Simulation summary

Formula & Symmetry & observed & Method & Volume per atom [A^3/atom] \\
\hline
GaAlP$_2$ & P-4m2 & - & optB86b-vdW & 21 \\
CdCl$_2$ (cadmium(II) chloride) & I4$_1$/amd & CdCl2 (R-3m): volume = 24.94 Å³/atom (diffraction) & r2SCAN+D4 & 26 \\
KGeI$_3$ (potassium germanium triiodide) & R-3 & - & optB86b-vdW & 41 \\
Cu$_3$SBr & Fmm2 & - & DFT-r2SCAN & 17 \\
NbSiSb & P4/nmm & - & DFT-r2SCAN & 18 \\
NaNi$_3$O$_6$ & Cmcm & - & r2SCAN+U & 12 \\
Ba4Sr15O19 & P-1 & - & DFT-r2SCAN & 18 \\
Ti2W4Al2C5 & R3m & - & DFT-r2SCAN & 12 \\